Calculated properties

## IrGeTe4 (P2/m)
r2SCAN meta-GGA results
calculated band-gap energy: 0.0 eV

## MoPO5 (C2/c), at 4 GPa
DFT (PBEsol) results
atomic volume: 12 Å³/atom
experimental value: MoPO5 (Cc) at ambient pressure: volume 12.23 Å³/atom (300 K, diffraction)